Computed values

Q: What does GW (G₀W₀@r2SCAN) give for C₄H₄I₂ (space group P1̄, #2)?
A: The calculated E_g is 4.91 eV.

Q: What does BLYP give for TiPtSi₂ (space group Pmmm, #47) (-3% uniaxial strain along [010], other dimensions held)?
A: The density of states N(E) averaged over approximately E_F ± 0.2 eV is 0.545 states/eV per atom and the Fermi velocity averaged over the Fermi surface is 4.730 10⁵ m/s.

Task: estimate the r²SCAN result for Sr2S3 (space group P-1).
Answer: formation enthalpy -1.84 eV/atom

Q: What does MACE-MPA-0 (machine-learned potential) give for Mg3HfTi2Ag6 (space group Cmmm)?
A: The shear modulus (VRH average) is 30.62 GPa, the VRH-averaged elastic modulus E is 81.62 GPa, the polycrystalline Poisson's ratio ν (Hill average) is 0.333, the speed of sound (longitudinal, polycrystalline) is 4.037 km/s, the polycrystalline transverse sound velocity is 2.021 km/s and the Debye characteristic temperature from elastic data is 255.9 K.

Task: estimate the r²SCAN result for CdAlAsTe (space group R3m).
Answer: Debye characteristic temperature from elastic data 246.9 K

Task: estimate the HSE06 result for Ag₂GeS₃ (space group Cmc2₁, #36) (-3.6% uniaxial strain along [010]).
Answer: calculated E_g 1.74 eV
As measured, unstrained Ag2GeS3 (Cmc21) has a band gap of 1.98 eV (optical absorption edge).

Task: estimate the PET-OMat-S (machine-learned potential) result for TaCdCu (space group P4/nmm, #129).
Answer: C11 179.7 GPa, C12 86.44 GPa, C13 75.59 GPa, C33 124.0 GPa and C44 32.95 GPa

Task: estimate the LDA result for Fe₂WCSn (space group P4/mmm, #123) (-2% biaxial strain in the (001) plane) (remark: doubtful).
Answer: volume 11.8 Å³/atom

Q: What does r²SCAN give for RbAuTeSe₂ (space group C2/c, #15)?
A: The shear modulus (VRH average) is 4.89 GPa, the VRH-averaged elastic modulus E is 13.19 GPa, the polycrystalline Poisson's ratio ν (Hill average) is 0.349, the speed of sound (longitudinal, polycrystalline) is 1.917 km/s and the polycrystalline transverse sound velocity is 0.923 km/s.

Q: What does mTASK give for Pb₂Hg₂SSe₃ (space group P3m1, #156)?
A: The effective mass of electrons is 0.22 mₑ.

Q: What does LDA give for Pb2Se3 (space group R-3c) (-0.5% biaxial strain in the (0001) plane)?
A: The density of states N(E) averaged over approximately E_F ± 0.2 eV is 0.871 states/eV per atom.

Q: What does r²SCAN give for Ti₃Co₂PtSi₃ (space group Cm, #8) (+3% uniaxial strain along [001])?
A: The longest Pt–X distance (X = first-shell neighbor) is 3.046 Å and the mean transverse strain ε_trans is -0.721 %.